Computed values

1. Rb₂TlKH₄ (space group Cmmm), in the CsRb₂KH₄ lattice: revPBE0 calculated minimum direct band gap 3.834 eV
2. wurtzite CdS (space group P63mc), +1.5% biaxial strain in the (11-20) plane, other dimensions held: TASK calculated minimum direct band gap 2.555 eV; vs experiment: unstrained CdS (wurtzite, P63mc): band gap = 2.41 eV (300 K)
3. LiIrSSe (space group R3m): MS-PBEl calculated minimum direct band gap 1.105 eV
4. trirutile-type magnesium tantalate, (001) plane strained biaxially by +3%: HSE06 calculated minimum direct band gap 4.302 eV; vs experiment: MgTa2O6 (P42/mnm): optical gap = 4.28 eV (at an unstated temperature, from the absorption edge in transmission, on a single crystal)
5. KZnSb (space group P63/mmc): PBEsol calculated minimum direct band gap 0.600 eV
6. Tl₂HgSiSe₄ (space group I-42m), (100) plane strained biaxially by +3%: TASK calculated minimum direct band gap 2.176 eV
7. CsKO (space group R3m): PBEsol+D3(BJ) calculated minimum direct band gap 1.258 eV
8. MgHg3SeTe3 (space group R3m): HSE06 calculated minimum direct band gap 0.203 eV
9. CsRbBr₂F₂ (space group I4mm), P = 3 GPa: HSE06 calculated minimum direct band gap 3.945 eV
10. Li6S2Se (space group I4/mmm): mBJ calculated minimum direct band gap 4.662 eV
11. Ga₂Se₃ (digallium triselenide) (space group I4₁md), (001) plane strained biaxially by +1.2%: r2SCAN calculated minimum direct band gap 2.261 eV; vs experiment: unstrained Ga2Se3 (α, sphalerite, F-43m): smallest direct gap = 2.1 eV
12. Al2TeSe4 (space group I4/m): HSE06 calculated minimum direct band gap 2.638 eV
13. YO2 (space group Immm): HSE06 calculated minimum direct band gap 5.183 eV
14. AuSiAs (space group R3m), +3% uniaxial strain along [11-20]: HSE06 calculated minimum direct band gap 1.883 eV
15. GeCl₃ (space group R-3): SCAN+rVV10 calculated minimum direct band gap 3.886 eV
16. Y₄Se₃SCl₄ (space group Fmm2): DSH calculated minimum direct band gap 4.269 eV
17. 1T-SnSe2 (space group P-3m1), +3.38% shear strain between [11-20] and [0001]: HSE06+D3 calculated minimum direct band gap 1.961 eV, E_strain 0.555 meV per atom, shear stress 0.204 GPa; vs experiment: unstrained SnSe2 (CdI2 type, P-3m1): smallest direct gap = 1.97 eV (single crystal, 77 K, allowed direct transitions, optical absorption edge)
18. Li₂Na₂STe (space group P4mm): r2SCAN calculated minimum direct band gap 2.155 eV
19. AuInS₂ (space group P4₂/m): DD-RSH-CAM calculated minimum direct band gap 4.804 eV
20. PtS (platinum monosulfide) (space group P4₂/m), uniaxial strain ∥ [110]: -4.5%: MS-PBEl calculated minimum direct band gap 0.224 eV; vs experiment: unstrained PtS (P42/mmc): band gap = 0.64 eV (thermal gap)
21. FrNa₄Br₅ (space group Immm): HSE06 calculated minimum direct band gap 4.870 eV
22. InAl3Te4 (space group P63mc): MS2 calculated minimum direct band gap 1.892 eV
23. BaBr₃ (space group P-1): evGW0@PBEsol calculated minimum direct band gap 4.319 eV
24. ordered MoSe₁.₅Te₀.₅ (space group P-6m2): evGW@r2SCAN calculated minimum direct band gap 1.150 eV; vs experiment: MoSe1.5Te0.5 (alloy, P63/mmc): optical gap = 1.42 eV (1 layer, photoluminescence peak)